DFT results

Task: estimate the DD-RSH-CAM result for ZnO (P3m1).
Answer: onset energy of strong light absorption (abs. coeff. 10/μm) 3.419 eV, optical reflectivity at a wavelength of 589 nm 9.719 %, refractive index at 589 nm 1.906, absorption index k at 589 nm 0.000, refractive index at 193 nm 1.846 and absorption index k at 193 nm 0.329
Measurements on ZnO (wurtzite, P63mc) find a refractive index of 2.008 (one of two listed values).

Task: estimate the r²SCAN result for Sr2Pd3O5 (Cmmm) (at 15 GPa) (remark: doubtful).
Answer: near-Fermi-level density of states (DOS, window half-width ≈ 0.2 eV) 0.492 states/eV per atom

Q: What does PET-OMat-S (machine-learned potential) give for MnFe11Co4Pd2Ni2 (I4mm)?
A: The GH is 63.26 GPa, the Young's modulus E in the Hill approximation is 167.5 GPa, the elastic stiffness coefficient c11 is 248.8 GPa, the elastic stiffness coefficient c12 is 74.95 GPa, the elastic stiffness coefficient c13 is 145.1 GPa and the elastic stiffness coefficient c33 is 200.3 GPa.

Q: What does GGA-PBEsol give for monoclinic tin sesquiselenide (C2/c) (on the lattice of Pb2Se3)?
A: The mean NN distance is 2.670 Å and the mean bond length between the Sn site and its 6 nearest neighbours is 3.050 Å.

Q: What does HSE give for rhombohedral Cd5SSeTe3 (R3m) (+3% biaxial strain in the (0001) plane)?
A: The calculated smallest direct gap is 1.093 eV, the strain-induced change in total energy is 12.50 meV/atom and the mean in-plane stress σ∥ (positive = tensile) is 2.179 GPa.

Q: What does PET-OMat-S (machine-learned potential) give for inverse perovskite InLa3N (+3% biaxial strain in the (001) plane)?
A: The volume per atom is 28.4 Å³/atom.
In the lab, unstrained InLa3N (Pm-3m) shows a volume of 26.96 Å³/atom (diffraction).

Task: estimate the N12 result for InFeRh4Al2 (P4/mmm) (remark: not the ground state).
Answer: near-Fermi-level density of states (DOS, window half-width ≈ 0.2 eV) 0.621 states/eV per atom, DOS spin polarization near EF -67.11 % and maximum site-projected spin moment 2.984 μB

Q: What does PBEsol+SOC give for hexagonal AlMnLa3S7 (P6_3) (spins alternating (0001) planes)?
A: The maximum site-projected spin moment is 4.070 μB and the maximum absolute site-resolved orbital moment m_orb is 0.008 μB.

Q: What does GGA-PBEsol give for rhombohedral Sr2AsBr (R-3m)?
A: The harmonic mean of the directional hole effective masses is 0.543 m₀, the GH is 18.71 GPa, the Young's modulus E in the Hill approximation is 46.60 GPa, the elastic stiffness coefficient c11 is 62.48 GPa and the elastic stiffness coefficient c12 is 18.79 GPa.

Q: What does HSE give for rhombohedral ordered LaTe0.5S0.5 (R-3m)?
A: The E_f is -2.10 eV per atom.

Task: estimate the GGA-PBEsol result for tetragonal GaNaS2 (I-42d).
Answer: bulk modulus K 36 GPa

Q: What does HSE give for monoclinic WMnSr2O6 (P2_1/c) (+2.4% biaxial strain in the (100) plane, other dimensions held) (remark: not the ground state)?
A: The magnetic moment is 0.50 Bohr magnetons per atom.

Task: estimate the rev-vdW-DF2 result for monoclinic SnTiZrHfS8 (P2/m).
Answer: volume per atom 21.7 Å³/atom

Task: estimate the GGA-PBEsol result for orthorhombic Ag2BaSiS3Se (Cmc2_1).
Answer: calculated bandgap energy 0.70 eV

Task: estimate the LDA result for Li2MgSn (F-43m).
Answer: E_f -0.42 eV per atom

Task: estimate the r²SCAN result for cubic PbBa3O5 (P-43m) (remark: doubtful: the cell is unstable against strain in DFT).
Answer: elastic stiffness coefficient c11 76.44 GPa, elastic stiffness coefficient c12 62.49 GPa and elastic stiffness coefficient c44 -1.98 GPa